DFT results

Compound & Symmetry & Theory & Remark & Result & experiment \\
\hline
wittichenite (BiCu3S3) & - & DFT-PBEsol & it relaxed far from the starting structure & formation energy per atom -0.23 eV atom⁻¹ & formation enthalpy = -210 kJ/mol, or -0.311 eV per atom (at 298 K, by electromotive force measurements) \\
C15 ZrV2 & Fd-3m & HSE06+D3 & - & V/N 16.4 Å³ per atom & volume = 17.15 Å³/atom (diffraction) \\